First-principles data

With vdW-DF3-opt2, we obtain for C2ZnN2Te2 [C2/m] (at 0.5 GPa) a calculated band gap of 0.5 eV.
With r2SCAN, we obtain for WTi2IrO8 [Cmm2] (-1.5% uniaxial strain along [001]) a longest distance from Ti to its first shell of neighbours of 2.054 Å and a mean transverse strain of 0.497 %.
Calculations on Fe2PdPtTe8 [C2/m] (biaxially strained by +1% in the (001) plane) with r2SCAN (remark: doubtful: the cells may be in different spin or electronic states, so their differences needn't come from the stated change) yield a density of states within about 0.4 eV of the Fermi level of 0.563 states/eV per atom, a spin polarisation near the Fermi level of -10.49 %, a largest spin moment on one atom of 2.446 μB, an energy relative to the unstrained cell of -1.658 meV/atom and a mean in-plane stress, positive in tension of 0.357 GPa.
With rev-vdW-DF2, we obtain for WSBr2I2 [P1] a formation energy of -0.6 eV per atom.
With r2SCAN, we obtain for scheelite-type lutetium arsenate a calculated band gap of 4.5 eV.
With LDA, we obtain for ScAu3O6 [P-1] (remark: doubtful) a mean electron effective mass of 1.76 electron masses.
Calculations on Fe2S3 [R-3c] with LDA yield a calculated band gap of 0.0 eV.
Calculations on CdPb3SSe3 [Immm] (Imm2 configuration, 42% heteroatomic pairs) with MS2 (remark: doubtful: it includes the strain energy of another functional's geometry) yield a formation energy of -0.5 eV per atom.
Calculations on C5OsSe5 [C2/c] with r²SCAN+rVV10 yield a mean distance from the Os site to its 5 nearest neighbours of 1.927 Å.
With HISS, we obtain for Sr2Ni2As2N [C2/m] (under uniaxial strain of -1% in the [001] direction) a density of states within about 0.2 eV of the Fermi level of 0.389 states/eV per atom.
Calculations on HgSnSe [P3m1] with r2SCAN yield a shear modulus (Hill average) of 8.25 GPa, a Young's modulus (Hill average) of 22.16 GPa, an elastic constant C11 of 52.43 GPa, an elastic constant C12 of 26.23 GPa and an elastic constant C13 of 17.26 GPa.
With RPA@r²SCAN, we obtain for Nb2SeS [Pmm2] (Pmm2 order with 50% unlike pairs) an energy relative to the Pmm2 order with 25% unlike pairs of -26.38 meV/atom.
Calculations on Co2Cu [P-3m1] with PBEsol yield a lowest optical phonon at the zone centre (negative if imaginary) of 105.8 cm⁻¹.
With PBEsol, we obtain for TaNbAsP [Cm] (+4.5% shear strain between [100] and [010]) an energy relative to the unstrained cell of 11.10 meV/atom and a shear stress of 5.052 GPa.
Calculations on Cu6Sn [R-3m] with optB88-vdW yield a calculated band gap of 0.0 eV.
With PET-OMat-S (machine-learned potential), we obtain for Fe7Co5PtNi [P4mm] a lowest optical phonon at the zone centre (negative if imaginary) of 49.08 cm⁻¹.
Calculations on C22H12S2 [P21] (at 6 GPa) with r²SCAN+D4 yield a volume of 8 Å³ per atom. In experiments on C22H12S2 (P21) at ambient pressure, the volume is 10.66 Å³/atom (293 K, diffraction).
Calculations on La2LuNiAl3Ge2 [Amm2] (under uniaxial strain of +2% in the [010] direction) with r2SCAN yield a volume of 21 Å³ per atom.
With HSE06, we obtain for AgIn2F7 [R-3m] (under uniaxial strain of -2.25% in the [0001] direction) an energy relative to the unstrained cell of 2.772 meV/atom and a uniaxial stress, positive in tension of -2.565 GPa.
Calculations on Be4FePb [F-43m] with AM05 yield a lowest optical phonon at the zone centre (negative if imaginary) of 153.8 cm⁻¹.
With HSE06, we obtain for LaPtAu2 [C2/c] a density of states within about 0.2 eV of the Fermi level of 0.305 states/eV per atom.
Calculations on Ru2CuAl6 [C2/m] (uniaxial [100] strain of +2.4%, laterally clamped) with SevenNet-l3i5 (machine-learned potential) (remark: doubtful: it relaxed to a cell whose proportions differ from the given one's by over 8%) yield an energy relative to the unstrained cell of 4.896 meV/atom and a uniaxial stress, positive in tension of 4.502 GPa.
With SevenNet-0+D3(BJ) (machine-learned potential), we obtain for calcium carbide [I4/mmm] (biaxially strained by +4.5% in the (001) plane) an energy relative to the unstrained cell of 23.15 meV/atom and a mean in-plane stress, positive in tension of 4.758 GPa.
Calculations on RbYS2 [R-3m] (shear strain of +1.2% between the [11-20] and [0001] directions) with PBEsol yield a calculated smallest direct gap of 2.814 eV.
With r2SCAN, we obtain for PbCrS2 [P4/nmm] a formation energy of -0.7 eV per atom.
With PBEsol, we obtain for Ni7Sn [Fm-3m] (at 4.5 GPa) a net magnetic moment of 0.3 μB per atom.
Calculations on Mg2ScNi9 [R-3m] (biaxially strained by +2% in the (0001) plane) with r2SCAN yield a net magnetic moment of 0.3 μB per atom.
Calculations on WRu8 [I4/mmm] with LAK yield a calculated band gap of 0.0 eV.
Calculations on Ca3Ga4Si2 [C2/m] (under uniaxial strain of +1% in the [100] direction) with LDA yield a calculated band gap of 0.0 eV.
Calculations on TaZrCo4Mo2 [P-4m2] with PBEsol yield a formation energy of 0.1 eV per atom.
With HSE06, we obtain for BeZnO2 [I-42d] a formation energy of -2.2 eV per atom.
With r2SCAN, we obtain for URhSn5 [P4/mmm] a formation energy of -0.2 eV per atom.